{"compound": "hexagonal ReB2", "space_group": "No. 194", "system": "under uniaxial strain of -1% in the [1-100] direction", "method": "PET-OMat-S (machine-learned potential)", "remark": "without LO-TO splitting", "highest Γ-point phonon frequency [cm⁻¹]": 777}
{"compound": "cubic YCd", "space_group": "No. 221", "system": "in the YZn lattice", "method": "optB88-vdW", "remark": "without LO-TO splitting", "highest Γ-point phonon frequency [cm⁻¹]": 155}
{"compound": "hexagonal Be", "space_group": "No. 194", "method": "GGA-PBE", "remark": "without LO-TO splitting", "highest Γ-point phonon frequency [cm⁻¹]": 697}
{"compound": "orthorhombic HfNb2TiO8", "space_group": "No. 35", "method": "MACE-MPA-0 (machine-learned potential)", "remark": "without LO-TO splitting", "highest Γ-point phonon frequency [cm⁻¹]": 608}
{"compound": "2H-WSe2", "space_group": "No. 194", "system": "under uniaxial strain of +1.6% in the [1-100] direction, other dimensions fixed", "method": "PBE+D3(BJ)", "remark": "without LO-TO splitting", "highest Γ-point phonon frequency [cm⁻¹]": 305, "measured": "unstrained WSe2 (P63/mmc): highest zone-centre phonon 310 cm⁻¹ (resonant Raman scattering)"}
{"compound": "rock-salt ScN", "space_group": "Fm-3m", "method": "GGA-PBEsol", "remark": "without LO-TO splitting", "highest Γ-point phonon frequency [cm⁻¹]": 305, "measured": "ScN (Fm-3m): highest zone-centre phonon 340.7 cm⁻¹ (film, spectroscopic ellipsometry)"}
{"compound": "Ru2GeSi", "space_group": "P21/m", "method": "MACE-MPA-0 (machine-learned potential)", "remark": "without LO-TO splitting", "highest Γ-point phonon frequency [cm⁻¹]": 361}
{"compound": "PbZn3S4", "space_group": "P3m1", "method": "r²SCAN", "remark": "without LO-TO splitting", "highest Γ-point phonon frequency [cm⁻¹]": 336}
{"compound": "tetragonal Ti2GeSi", "space_group": "No. 123", "method": "MACE-MPA-0 (machine-learned potential)", "remark": "without LO-TO splitting", "highest Γ-point phonon frequency [cm⁻¹]": 340}
{"compound": "rhombohedral Al4P3As", "space_group": "No. 160", "system": "[0001]–[11-20] shear strain: +3%", "method": "GGA-PBE", "remark": "without LO-TO splitting", "highest Γ-point phonon frequency [cm⁻¹]": 447}
{"compound": "CdI2", "system": "freestanding sheet, strained +1% along both in-plane axes", "method": "GGA-PBEsol", "remark": "without LO-TO splitting", "highest Γ-point phonon frequency [cm⁻¹]": 144}
{"compound": "rhombohedral AgAuCd2Bi2", "space_group": "No. 160", "method": "PET-OMat-S (machine-learned potential)", "remark": "without LO-TO splitting", "highest Γ-point phonon frequency [cm⁻¹]": 115}